Calculated properties

Q: What does TPSS give for LaYAgCu (space group P4mm, tetragonal) (remark: doubtful: it includes the strain energy of another functional's geometry)?
A: The energy of formation is -0.2 eV/atom.

Task: estimate the PBEsol result for PbMg4TeS2Se2 (space group Cm).
Answer: bulk modulus 55 GPa

Task: estimate the r²SCAN+rVV10 result for calcium monotelluride (CaTe) (space group P63/mmc, hexagonal) (pressure 1.5 GPa, wurtzite (B4) input structure).
Answer: volume 38 Å³/atom
Experimentally, CaTe (Fm-3m) at ambient pressure has a volume of 31.93 Å³/atom (diffraction).

Q: What does SCAN+rVV10 give for TiSiC2 (space group R3m, rhombohedral) (-1% (0001) biaxial strain)?
A: The calculated smallest direct gap is 1.398 eV.